Calculated properties

According to HSE06, β-cobalt pyroarsenate (at p = 15 GPa) (remark: doubtful: the cells may be in different spin or electronic states, so their differences needn't come from the stated change) has a b-axis lattice constant of 8.079 Å, a cell length c of 4.693 Å, a density of 5.344 g cm⁻³, a mean nearest-neighbor separation of 1.724 Å and a volume change of -10.35 %. At the SCAN level, trigonal HfN3VZr [P3m1] (remark: not the ground state; doubtful) shows an average DOS within approximately ±0.2 eV of the Fermi level of 0.500 states/eV per atom. At the SG4 level, tetragonal Al2BaInPd [I4mm] shows a formation energy per atom of -0.47 eV atom⁻¹. According to PBEsol, tetragonal AgAuHf [I4mm] has an elastic tensor component C44 of 68.97 GPa, a direction-averaged ω_p of 2.388 eV, a ħω_p,ab of 2.456 eV, an unscreened plasma frequency along c of 2.245 eV, an orientationally averaged ρλ figure of merit of 28.15 10⁻¹⁶ Ω m² and an ab-plane ρ × λ of 23.92 10⁻¹⁶ Ω m². According to rVV10, trigonal S4Se6SiSn4 [P3m1] (remark: doubtful: the gap is so narrow that the bands may be inverted) has an orientationally averaged effective hole mass (harmonic average) of 1.139 m0. At the SCAN level, trigonal Pb3Si2Sn3 [P3m1] shows an average DOS within approximately ±0.2 eV of the Fermi level of 0.205 states/eV per atom. At the r2SCAN level, ScGaN2 [R3m] shows a lowest optical phonon frequency at Γ (imaginary shown as negative) of 77.28 cm^-1. According to MS-PBEl, tetragonal CaMgN2Rh2 [P4/mmm] (remark: doubtful: the cell and its end members may not have kept one structure) has an energy relative to the composition-weighted average of CaRhN and MgRhN in their P4/mmm forms of 96.60 meV per atom. At the HSE06+BSE level, cubic calcium fluoride [Fm-3m] (-2% uniaxial deformation along [110]) shows a lowest direct exciton binding energy of 1.307 eV, an E_X (lowest bright state) of 8.399 eV and a refractive index n at 589 nm with electron-hole interaction of 1.574. In the lab, unstrained CaF2 (Fm-3m) shows an exciton binding energy of 1 eV (single crystal, from exciton peak to conduction band bottom, spectra accuracy about 0.6 eV, X-ray emission/quantum yield spectra) and a refractive index of 1.433 (powder, at 589 nm, grain immersion). According to HSE06, tetragonal Co4CuSc5 [P4/mmm] has a formation energy per atom of -0.21 eV atom⁻¹. According to r2SCAN, orthorhombic Ge2Si [Imm2] (-1.5% uniaxial deformation along [001]) has a cell volume per atom of 21.6 Å³/atom. At the PBEsol level, orthorhombic Al5N2P3 [Imm2] shows a lowest optical phonon frequency at Γ (imaginary shown as negative) of 115.6 cm^-1.